Computed values

Q: What does DFT (PBEsol) give for PbCuOSe (P4/nmm)?
A: The calculated band gap is 0.00 eV.

Measurements on Zn2GeO4 (R-3) find a band gap of 4.4 eV (powder, diffuse reflectance).
Task: estimate the HSE06 hybrid DFT result for tetragonal zinc germanate (#91).
Answer: calculated band gap 3.73 eV

Experiment gives Sc2Se3 (Fddd) a band gap of 2.13 eV.
Q: What does r2SCAN meta-GGA give for Sc2Se3 (Fddd)?
A: The calculated band gap is 0.99 eV.

Q: What does r2SCAN meta-GGA give for hexagonal Rb2W3O9(SeO3) (#173)?
A: The calculated band gap is 3.10 eV.